Computed values

1. rubidium metaperiodate in #88: r2SCAN shear modulus of elasticity 11 GPa, elastic modulus 28 GPa
2. chalcopyrite magnesium silicon diphosphide: r²SCANh magnetic moment 0.0 μB/atom
3. defect stannite zinc indium selenide in #121: HSE06 computed bandgap 1.8 eV [experiment: ZnIn2Se4 (I-42m): band gap 1.82 eV (film, 293 K, optical absorption)]
4. β-tetraphosphorus pentasulfide, gap: HSE06, wavelength: 589, thickness: 500: an independent-particle absorption spectrum (r²SCAN+D4, shifted to HSE06's gap) computed absorption onset relative to the band gap 0.02 eV, spread of the absorption onset energy E_onset between polarisations 0.04 eV, abs. coeff. (589 nm) 0.00 per μm, theoretical maximum solar cell efficiency for a film 500 nm thick 2.7 %, n(589 nm) 2.60, optical birefringence at 589 nm 0.264
5. CoAcO3 in #167, spin polarization neglected: r²SCAN+U density ρ 9.57 g/cm^3
6. Pd2NaH5 in #65: r2SCAN magnetic moment 0.0 μB/atom
7. CdMg2F6 in #162: r2SCAN density ρ 4.16 g/cm^3, crystal binding energy relative to isolated atoms 4.45 eV atom⁻¹
8. IrMnSrO6 in #149, element: Li: r²SCAN+U computed Eg after Li filling 0.38 eV